Calculated properties

According to LDA, KSrHgSb [P4̄3m] has a hole eff. mass (directional harmonic avg.) of 0.283 m₀. At the r²SCAN level, Sr2PtAuIn12 [I4/mmm] shows a cell volume per atom of 26 A^3/atom. According to LDA, MnCr₂SiSe₆ [R3] (+2% biaxial strain parallel to (0001), zero out-of-plane strain) has a theoretical bandgap energy of 0.0 eV. At the HSE06@PBE level, an isolated sheet of Sn₃S₄Se₂ shows a theoretical direct band gap of 1.680 eV. Measurements on BiMnO3 (monoclinic distorted perovskite, C2/c) find a saturation moment per atom of 0.72 μB (ceramic, 5 K, magnetometry). At the PBEsol level, BiMnO₃ [R3] (remark: not the ground state) shows a total magnetic moment per atom of 0.2 μ_B/atom. According to r²SCAN, KC₂N₂I [C2/m] (+1% strain applied along the [010] axis) has a cell volume per atom of 25 A^3/atom. At the PBEsol level, RhIrNi₂Al₄ [Pmm2] shows a density of states within about 0.2 eV of the Fermi energy of 0.401 states/eV per atom. In experiments on HfPdSi (Pnma), a = 6.57, b = 3.874, c = 7.565 Å (diffraction, on the paper's own axes). At the r²SCAN level, HfPdSi [Pnma] ((001) in-plane biaxial strain of +1.5%) shows a lattice constant a of 6.662 angstrom, a cell parameter along the b axis of 3.928 angstrom, a lattice parameter c of 7.476 angstrom, a ρ of 10.63 g/cm³, a mean distance to the closest neighbouring atom of 2.572 angstrom and a shortest Pd–X distance (X in the first shell) of 2.482 angstrom. According to evGW0@PBEsol, Rb2CuAuCl2Br4 [I4/mmm] (at 0.5 GPa) has a theoretical bandgap energy of 1.0 eV. At the r2SCAN+rVV10 level, ZrV₄Se₁₀ [P3̄m1] shows a total magnetic moment per atom of 0.3 μ_B/atom. According to HSE06, Cs₂InCl₅ [P4/mmm] (-0.5% strain applied along the [100] axis) has a theoretical bandgap energy of 4.4 eV. At the SevenNet-0 (machine-learned potential) level, Ge₇S₃SeTe₃ [R3m] (remark: without LO-TO splitting) shows a top zone-centre optical mode of 218 cm^-1. At the MACE-MPA-0 (machine-learned potential) level, MoPt₃ [R3̄m] shows a bulk elastic modulus of 258 GPa. According to PBEsol, ZnHfNbC [P2/m] (remark: without LO-TO splitting) has a top zone-centre optical mode of 656 cm^-1. At the r2SCAN+rVV10 level, Mn₃Ga [P6₃/mmc] (remark: doubtful) shows an orbital contribution to the magnetic moment of the most magnetic element of 0.002 μB. According to LDA, Bi2O2Se [I4/mmm] (+1.5% uniaxial strain along [100]) has an E(ε) − E(0) of 1.593 meV per atom and a longitudinal stress in uniaxial tension (+) or compression (−) of 1.890 GPa. At the WC level, Ag₂CrSe₂F [Pmmn] (spins antiparallel between neighbouring (010) planes) (remark: doubtful: it includes the strain energy of another functional's geometry) shows a ΔE vs. ferromagnetic start of 66.70 meV per Cr atom. At the PET-MAD-S 1.6 (machine-learned potential) level, MoTiCSi [R3m] shows a formation energy of -0.5 eV atom⁻¹. At the LAK level, rock-salt TaC [Fm3̄m] ((111) in-plane biaxial strain of -1.2%) shows a theoretical bandgap energy of 0.0 eV. At the PBEsol level, Ca₂Cu₂Cr₂TeS₅ [Pm] shows a θD^el of 332.6 K. At the r²SCAN level, CuPdFeF₆ [P4₂nm] shows a total magnetic moment per atom of 0.4 μ_B/atom. According to PBEsol, Fe₂AgAl₃ [P4/mmm] has a single-crystal elastic constant C13 of 117.9 GPa, a single-crystal elastic constant C33 of 166.1 GPa, a single-crystal elastic constant C44 of 89.92 GPa, a highest spin moment of any atom of 0.421 μB, a Poisson's ratio from the Hill-averaged bulk and shear moduli of 0.289 and a speed of sound (longitudinal, polycrystalline) of 6.207 km/s. At the PBEsol level, paraelectric BaAl₂O₄ (-1.2% strain applied along the [0001] axis) shows an average electron effective mass of 0.43 m₀. At the HSE06 level, SrCaY₄O₈ [Amm2] ((001) in-plane biaxial strain of +1.2%) shows a theoretical bandgap energy of 4.7 eV.